Computed values

At the r2SCAN+rVV10 with independent particles and HSE06's gap, where absorption reaches 1 per μm level, Tl$_4$PbTe$_3$ (space group I4/mcm) (r2SCAN+rVV10 optimized structure) shows a computed opt. band gap of 1.13 eV. Measurements on it find a band gap of 0.19 eV (tetragonal, single crystal, ellipsometry / UV-vis diffuse reflectance).
At the PBE0 level, 1T-ZrS$_2$ shows an atomic volume of 25.8 A^3/atom.